DFT results

Compound & Space group & Case & Functional & Remark & ω$_{max}$(Γ) [cm⁻¹] & observed \\
\hline
Fe$_{3}$PtCo$_{4}$ & P4/mmm & - & EAM (force field) & without LO-TO splitting & 328 & - \\
1T-TaSe$_{2}$ & - & -3% biaxial strain in the (0001) plane, other dimensions held & r2SCAN+rVV10 & without LO-TO splitting & 280 & - \\
rock-salt ZrN & Fm-3m & - & DFT (PBE) & without LO-TO splitting & 478 & - \\
LiReO$_{4}$ & Fd$\bar{3}$m & - & DFT (PBE) & without LO-TO splitting & 976 & - \\
HfSiO4 & F-43m & +2% biaxial strain in the (001) plane, other dimensions held & DFT (PBE) & without LO-TO splitting & 994 & unstrained HfSiO4 (I41/amd): highest zone-centre phonon = 1018 cm⁻¹ (Raman spectroscopy) \\
D019 YAl$_{3}$ & - & -1.2% biaxial strain in the (0001) plane & DFT (PBEsol) & without LO-TO splitting & 326 & - \\
Tl & P6$_{3}$/mmc & - & SevenNet-0 (machine-learned potential) & without LO-TO splitting & 31 & - \\
cubic diamond (C) & - & - & optB88-vdW & without LO-TO splitting & 1287 & highest zone-centre phonon = 1332 cm⁻¹ (diamond, single crystal, T2g, Raman) \\
MgZnO$_{2}$ & P4/mmm & +2% uniaxial strain along [100] & PET-OMAD-S (machine-learned potential) & without LO-TO splitting & 513 & - \\
Ta$_{2}$W$_{3}$ & C2/m & - & PET-OMat-S (machine-learned potential) & without LO-TO splitting & 189 & - \\
low quartz (SiO$_{2}$) & - & +2.4% biaxial strain in the (0001) plane & DFT (PBEsol) & without LO-TO splitting & 1148 & unstrained SiO2 (P3221): highest zone-centre phonon = 1157 cm⁻¹ (1.5 K, infrared reflectivity fit) \\
HfZrO$_{4}$ & Pmmn & +2% biaxial strain in the (001) plane, other dimensions held & DFT (PBEsol) & without LO-TO splitting & 632 & - \\
In$_{2}$AlP$_{2}$As & P3m1 & - & GFN1-xTB (tight binding) & without LO-TO splitting & 364 & - \\
Mn6GaBi & P-6m2 & - & PET-OMat-S (machine-learned potential) & without LO-TO splitting & 265 & - \\
InGaSe3 & P63/mmc & - & PET-OMAD-S (machine-learned potential) & without LO-TO splitting & 260 & - \\
GaN & Fmm2 & at 1.5 GPa & GFN1-xTB (tight binding) & doubtful: it relaxed to a cell whose proportions differ from the given one's by over 8%; without LO-TO splitting & 530 & GaN (F-43m) at ambient pressure: highest zone-centre phonon = 552 cm⁻¹ \\
GaSe & - & 2D sheet & DFT (PBEsol) & without LO-TO splitting & 313 & - \\
ZrVSi$_{2}$ & Immm & - & vdW-DF-cx & without LO-TO splitting & 377 & - \\
Mg2PBr & P3m1 & -3.6% biaxial strain in the (0001) plane & DFT (PBE) & without LO-TO splitting & 345 & - \\
NiAs-type NiBi & P6$_{3}$/mmc & - & MACE-MPA-0 (machine-learned potential) & without LO-TO splitting & 184 & - \\
GdYTe2 & P-6m2 & - & SevenNet-l3i5 (machine-learned potential) & without LO-TO splitting & 149 & - \\
hexagonal NiSb & - & - & DFT (PBEsol) & without LO-TO splitting & 263 & - \\
Pb$_{4}$ZnS$_{4}$Se & Cm & - & PET-OMat-S (machine-learned potential) & without LO-TO splitting & 267 & - \\
HfNF & F$\bar{4}$3m & - & DFT (PBEsol) & without LO-TO splitting & 544 & - \\
Ga$_{2}$AlAs$_{2}$Sb & Imm2 & -2.25% uniaxial strain along [100], other dimensions held & PET-OMAD-S (machine-learned potential) & without LO-TO splitting & 360 & - \\
Ge$_{2}$ZrSnO$_{6}$ & I4mm & - & SevenNet-0 (machine-learned potential) & without LO-TO splitting & 852 & - \\
Ca$_{2}$SbF & R$\bar{3}$m & - & PET-MAD-S 1.6 (machine-learned potential) & without LO-TO splitting & 225 & - \\
BaPbZr$_{2}$O$_{6}$ & Pm & - & MACE-MPA-0 (machine-learned potential) & without LO-TO splitting & 721 & - \\
NbTi$_{3}$O$_{8}$ & Pmm2 & - & MACE-MPA-0 (machine-learned potential) & without LO-TO splitting & 799 & - \\
LiSn$_{2}$As$_{2}$ & R$\bar{3}$m & - & DFT-LDA & without LO-TO splitting & 264 & - \\
wurtzite ZnSe & - & +2% biaxial strain in the (0001) plane & PET-MAD-S 1.6 (machine-learned potential) & without LO-TO splitting & 207 & unstrained ZnSe (zinc blende, F-43m): highest zone-centre phonon = 205 cm⁻¹ (powder, 300 K, Raman scattering) \\
BN & Fmm2 & +4.5% biaxial strain in the (010) plane & GFN1-xTB (tight binding) & without LO-TO splitting & 1008 & unstrained BN (hexagonal, AA' stacking, P63/mmc): highest zone-centre phonon = 1367 cm⁻¹ (infrared spectroscopy) \\